Calculated properties

InAl3Cu2Ni2 in I4mm; SevenNet-0 (machine-learned potential) (remark: doubtful: it relaxed to a cell whose proportions differ from the given one's by over 8%); ΔEf -0.3 eV atom⁻¹
WNbS4 in Cm, 2D form, 1 ML; optB88-vdW; ΔEf -1.1 eV atom⁻¹
LaSr in P-6m2; optB88-vdW (remark: doubtful: it includes the strain energy of another functional's geometry); ΔEf 0.1 eV atom⁻¹
YTaMo4 in F-43m; r2SCAN meta-GGA (remark: doubtful: it includes the strain energy of another functional's geometry); ΔEf 0.1 eV atom⁻¹
BiSbSeTe2 in R3m, 2D form, 1 ML; PET-MAD-S 1.6 (machine-learned potential) (remark: doubtful: it includes the strain energy of another functional's geometry); ΔEf -0.3 eV atom⁻¹
ε-SnAg3; r²SCAN+rVV10 (remark: doubtful: it includes the strain energy of another functional's geometry); ΔEf 0.0 eV atom⁻¹; vs observed: formation enthalpy = -18.8 kJ/mol (extrapolated from measurements at 327 to 427 K, at 298 K, by electromotive force measurements)
ScBiSe2Te in R3m, 2D form, 1 ML; MACE-MPA-0+D3(BJ) (machine-learned potential); ΔEf -0.8 eV atom⁻¹
CdPbTe2 in R-3m; DFT (PBEsol); ΔEf -0.3 eV atom⁻¹
SiH in P-3m1, 2D form, 1 ML; PET-OMat-S (machine-learned potential) (remark: doubtful: it includes the strain energy of another functional's geometry); ΔEf 0.0 eV atom⁻¹
TiZrSn2O6 in I4mm; DFT (PBE) (remark: doubtful: it includes the strain energy of another functional's geometry); ΔEf -2.3 eV atom⁻¹
MoWTe2Se2, 2D form; DFT (PBE) (remark: doubtful: it includes the strain energy of another functional's geometry); ΔEf -0.4 eV atom⁻¹
Ta2ZrSi6 in C222; RPBE (remark: doubtful: it includes the strain energy of another functional's geometry); ΔEf -0.5 eV atom⁻¹
ZrTiO4 in P21/c; DFT (PBE) (remark: doubtful: it includes the strain energy of another functional's geometry); ΔEf -3.2 eV atom⁻¹; vs observed: ZrTiO4 (orthorhombic alpha-PbO2 type, disordered, Pbcn): formation enthalpy = -2015 kJ/mol (powder, 298 K, oxide-melt solution calorimetry with tabulated oxide enthalpies)
Ag3Ni in Pm-3m; PET-OMat-S (machine-learned potential); ΔEf 0.2 eV atom⁻¹
AlGaIn2Sb3As in Pmm2; DFT-LDA; ΔEf -0.1 eV atom⁻¹
MoWNb in P3m1; SevenNet-l3i5 (machine-learned potential); ΔEf -0.1 eV atom⁻¹
Nb2Y5LaO14 in C2/m; SevenNet-0+D3(BJ) (machine-learned potential); ΔEf -3.4 eV atom⁻¹
NbWTe4 in Cm; PBE+D3(BJ); ΔEf -0.3 eV atom⁻¹
Mo2Se3S, 2D form; SevenNet-l3i5 (machine-learned potential); ΔEf -0.7 eV atom⁻¹
alpha-PbO2-type SnO2; DFT (PBE); ΔEf -1.5 eV atom⁻¹; vs observed: SnO2 (P42/mnm): formation enthalpy = -577.6 kJ/mol (298 K)
In6Se3TeS2 in Cm; PBE+D3 (remark: doubtful: it includes the strain energy of another functional's geometry); ΔEf -0.5 eV atom⁻¹
Ga5P2As2Sb in Cm; PET-MAD-S 1.6 (machine-learned potential); ΔEf -0.4 eV atom⁻¹
Ta4SnCa3O14 in R-3m; SevenNet-0 (machine-learned potential); ΔEf -2.9 eV atom⁻¹
NaBiO2 in C2/c; SevenNet-l3i5 (machine-learned potential); ΔEf -1.4 eV atom⁻¹
InAlSc3N5 in Cmcm; r2SCAN meta-GGA; ΔEf -1.5 eV atom⁻¹
Hf3SiO8 in Cmmm; r2SCAN meta-GGA (remark: doubtful: it includes the strain energy of another functional's geometry); ΔEf -3.5 eV atom⁻¹
NbTaSc2Ba4O12 in I4/mmm; revPBE (remark: doubtful: it includes the strain energy of another functional's geometry); ΔEf -3.0 eV atom⁻¹
BaCP2 in R-3m; DFT-LDA (remark: doubtful: it includes the strain energy of another functional's geometry); ΔEf 0.0 eV atom⁻¹
TaNbP4 in Cm; PW91 (remark: doubtful: it includes the strain energy of another functional's geometry); ΔEf -0.7 eV atom⁻¹
TaSi2 in I4/mmm; DFT (PBE); ΔEf -0.4 eV atom⁻¹; vs observed: TaSi2 (P6222): formation enthalpy = -28 kcal/mol (approximate value)
BiTeI in P3m1, 2D form, 1 ML; PET-MAD-S 1.6+D3(BJ) (machine-learned potential); ΔEf -0.5 eV atom⁻¹
As2Se2S, sheet; MACE-MPA-0 (machine-learned potential); ΔEf -0.1 eV atom⁻¹